First-principles data

formula & space group & experiment & theory & bulk modulus [GPa] \\
\hline
LaMoBO6 & P21/c & - & DFT (r2SCAN) & 102 \\
BaLu$_{2}$Se$_{4}$ & No. 62 & - & DFT (r2SCAN) & 58 \\
Hf$_{2}$CoCuGe$_{2}$ & No. 26 & - & DFT (r2SCAN) & 154 \\
ZrOs & Pm-3m & - & DFT (LDA) & 237 \\
TlTiSbO$_{6}$ & No. 149 & - & DFT (r2SCAN) & 153 \\
FeSc$_{17}$Ir$_{6}$O$_{36}$ & No. 1 & - & DFT (r2SCAN) & 197 \\
Zn$_{4}$SeS$_{3}$ & No. 215 & - & r2SCAN+rVV10 & 78 \\
Cd$_{11}$Zn$_{4}$HfTe$_{16}$ & No. 121 & - & r2SCAN+rVV10 & 44 \\
FeSb$_{3}$ skutterudite & - & bulk modulus 86 GPa (skutterudite (CoAs3 type), powder, high-pressure XRD) & DFT (r2SCAN) & 72 \\
perovskite LaErO$_{3}$ & - & - & DFT (r2SCAN) & 154 \\
Cu$_{2}$GeSe$_{2}$S & No. 36 & - & r2SCAN+rVV10 & 75 \\
Cs$_{3}$Pd$_{2}$Hg$_{7}$ & No. 139 & - & DFT (r2SCAN) & 22 \\
bcc Mo & - & bulk modulus 261 GPa (293 K) & DFT (r2SCAN) & 274 \\
VTe & P4/nmm & - & r2SCAN+rVV10 & 26 \\
Ca3Cu4Sn4 & Immm & - & DFT (r2SCAN) & 65 \\
Cu2Ga2SeS3 & C2 & - & DFT (r2SCAN) & 81 \\
Al$_{2}$MoO$_{6}$ & No. 136 & - & r2SCAN+U & 235 \\
Sc$_{6}$Co$_{5}$ & No. 139 & - & DFT (r2SCAN) & 90 \\
double perovskite Ba$_{2}$YNbO$_{6}$ & - & - & DFT (r2SCAN) & 148 \\
Y4BSe3 & Cmmm & - & DFT (r2SCAN) & 80 \\
CsYGeS$_{4}$ & No. 4 & - & DFT (r2SCAN) & 25 \\
half-Heusler YPdSb & - & - & DFT (r2SCAN) & 96 \\
ZnV$_{3}$O$_{8}$ & No. 45 & - & DFT (r2SCAN) & 122 \\
Lu$_{2}$Si$_{2}$O$_{7}$ & No. 96 & - & DFT (r2SCAN) & 171 \\